compound, space group, case, expt., functional, remark, result
tetragonal trimanganese tetraoxide, "I41/amd, No. 141", -, -, derived from displacements and Berry phases for the dielectric response (r2SCAN), -, lowest polar transverse optical phonon frequency ω_TO 120 1/cm
tetragonal manganese germanide (MnGe2), "I4/mcm, No. 140", (312) slab, -, DFT (r2SCAN), -, WF 4.17 eV
orthorhombic dysprosium zirconium sulfide (Dy2ZrS5), "Pnma, No. 62", -, -, DFT (r2SCAN), -, bulk elastic modulus 92 GPa
tetragonal chromium tantalate, "I41md, No. 109", (100) slab, -, DFT (r2SCAN), -, surface energy 1.15 J/m^2
tetragonal intermetallic SrTa2Os2, "I4/mmm, No. 139", -, -, DFT (r2SCAN), -, atomic volume 21.2 Å3/atom
orthorhombic zirconium(IV) nitride, -, (101) slab, -, DFT (r2SCAN), -, surface energy 1.71 J/m^2
Zn4TeSe3, I-42m, (102) surface, -, DFT (r2SCAN), -, IP 5.79 eV
tetragonal Ag2MgSiS4, "I-42m, No. 121", -, -, r2SCANh, -, ΔE_f -0.80 eV/atom
orthorhombic Sc3SiTe2, "Immm, No. 71", -, -, r2SCAN+rVV10, -, ΔE_f -1.20 eV/atom
G-phase Ti6Co7Al16, -, -, -, DFT (r2SCAN), -, atomic volume 13.8 Å3/atom
tetragonal intermetallic Y5GaSn2, "I4/mcm, No. 140", -, -, DFT (r2SCAN), -, net spin moment 0.36 μB per atom
post-perovskite Fe2O3, Cmcm, -, "Fe2O3 (R-3c): electronic permittivity = 6.7 (single crystal, along c, infrared reflectivity)", "HSE06, on the structure from r2SCAN+U", -, ion-clamped dielectric constant 7.10
hexagonal lanthanum yttrium selenide (LaY3Se4), "P63/mmc, No. 194", -, -, "phonons alone in r2SCAN, at 300 K", -, electron mean free path λ at 300 K (r2SCAN) 3.5 nm
La2ZnO2, I4/mmm, -, -, DFT (r2SCAN), -, shear modulus G 22 GPa; elastic modulus 58 GPa
cubic holmium indium nitride (Ho3InN), "Pm-3m, No. 221", (211) slab, -, DFT (r2SCAN), -, WF 2.93 eV
orthorhombic intermetallic YAuGa, "Pnma, No. 62", -, -, DFT (r2SCAN), -, bulk elastic modulus 101 GPa
orthorhombic Gd3AsO7, "Pnma, No. 62", -, -, DFT (r2SCAN), -, bulk elastic modulus 143 GPa
tetragonal cesium copper selenide (CsCu4Se3), "P4/mmm, No. 123", -, -, G0W0 from r2SCAN, -, τ_e at 2 eV (G₀W₀) 9.3 fs; G₀W₀ IMFP for 2 eV electrons 4.3 nm; G₀W₀ IMFP for 5 eV electrons 1.3 nm; G0W0 hole lifetime at 2 eV 1.5 fs; inelastic scattering length of holes at 2 eV in the G0W0 approximation 0.1 nm
tetragonal Ba8Zr3Sb4O24, "I4/mmm, No. 139", -, -, "MPB, on r2SCAN with the gap of HSE06", -, shortest anomalous-dispersion wavelength λ_min of a waveguide 567 nm
α-silver gallium oxide, "R-3m, No. 166", "temperature: 300, mass of: Ga, mass: 39.6", -, "Boltzmann equation in r2SCAN, with Ga's mass set to 39.6", -, "directionally averaged κ_L at 300 K from the r2SCAN phonon BTE with one element's mass altered 27.25 W/(m·K); phonon thermal conductivity κ_ph in the highest-κ direction at 300 K, from the Boltzmann equation with r2SCAN and a modified mass for one element 32.08 W/(m·K); lattice thermal conductivity along the least conductive direction at 300 K (BTE, r2SCAN, one element's atomic mass modified) 24.83 W/(m·K); lattice thermal conductivity anisotropy κ_max/κ_min at 300 K with one element's mass changed (BTE, r2SCAN) 1.29; isotopically pure average lattice thermal conductivity at 300 K (r2SCAN, BTE, one element's mass changed) 27.59 W/(m·K); average frequency-normalised phonon broadening at 300 K from Boltzmann transport in r2SCAN with a modified mass for one element 1.33 %"
orthorhombic TeI3Cl, "Pmn21, No. 31", -, -, hybrid DFT (HSE06), -, calculated minimum vertical gap between the valence and conduction bands 1.88 eV
cubic trichromium silicide, "Pm-3n, No. 223", -, -, "r2SCAN, for the best-conducting or the mean polarisation", above a zero of ε1 at 0.59 eV that is too damped to count, energy of the first plasmon for the polarisation of highest conductivity or averaged over polarisations 22.04 eV
orthorhombic RaAg2GeS4, "I222, No. 23", -, -, r2SCAN+rVV10, -, mass density 5.50 g/cm³; decomposition energy ΔE_d (compound minus competing phases) -29 meV/atom; energy of cohesion 3.94 eV/atom
orthorhombic SrAg2SiTe4, "I222, No. 23", -, -, DFT (r2SCAN), -, mass density 5.63 g/cm³; decomposition energy ΔE_d (compound minus competing phases) 22 meV/atom; energy of cohesion 3.23 eV/atom
trigonal thulium silver telluride (TmAgTe2), "P-3m1, No. 164", (10-12) slab, -, r2SCAN+rVV10, -, surface energy 0.55 J/m^2
BiCoTeO6, P-31c, -, -, r2SCAN+U, -, calculated E_g 2.37 eV
rhombohedral intermetallic Zr2RhAl3, "R-3m, No. 166", (10-14) slab, -, DFT (r2SCAN), -, surface energy 2.00 J/m^2
KSrN4, I41/amd, (101) surface, -, r2SCAN+rVV10, -, WF 1.49 eV
tetragonal intermetallic Co4NiCd5, "P4/mmm, No. 123", "gap: HSE06, wavelength: 365, period: 100, width: 30, height: 150", -, "r2SCAN, with independent particles", -, 365 nm refractive index (RI) of the film 2.34; film extinction coefficient at 365 nm 2.67
rhombohedral manganese rhodium sulfide (Mn4RhS8), "R3m, No. 160", -, -, DFT (r2SCAN), -, bulk elastic modulus 61 GPa
orthorhombic yttrium iron boride (YFe5B2), "Immm, No. 71", (100) slab, -, DFT (r2SCAN), -, WF 3.75 eV
hexagonal indium zirconium nitride (InZr4N3), "P63/mmc, No. 194", -, -, DFT (r2SCAN), -, bulk elastic modulus 184 GPa